First-principles data

Within MACE-MPA-0 (machine-learned potential), intermetallic SrYMg<sub>4</sub>Co<sub>2</sub> (Amm2, No. 38) is found to have a mean atomic volume of 22.4 A^3/atom.
Ga<sub>5</sub>AlN<sub>4</sub>P<sub>2</sub> (R3, No. 146) was studied in PBEsol, where its mean atomic volume equals 13.8 A^3/atom.
TiSSe (I212121) (+2% uniaxial strain along [010]) was studied in PBEsol, where its mean atomic volume equals 25.9 A^3/atom.
Within HSE06, Be<sub>2</sub>Si<sub>2</sub>P<sub>3</sub>Sb (C2, No. 5) is found to have a mean atomic volume of 18.2 A^3/atom.
Within LDA, the tin arsenide Sn<sub>3</sub>As<sub>4</sub> (P-43m, No. 215) (at 2 GPa) is found to have a mean atomic volume of 25.1 A^3/atom.
Measurements on NaTaO3 (Pm-3m) find a volume of 12.15 Å³/atom (diffraction). Within SCAN+rVV10, cubic NaTaO3 (Pm-3m) is found to have a mean atomic volume of 12.2 A^3/atom.
Mg<sub>2</sub>SeS (P-4m2, No. 115) (under uniaxial strain of -1% in the [100] direction) was studied in SevenNet-l3i5 (machine-learned potential), where its mean atomic volume equals 24.9 A^3/atom.
In the lab, SrSi2 (I41/amd) shows a volume of 22.63 Å³/atom (diffraction). β-strontium disilicide was studied in PBEsol, where its mean atomic volume equals 22.0 A^3/atom.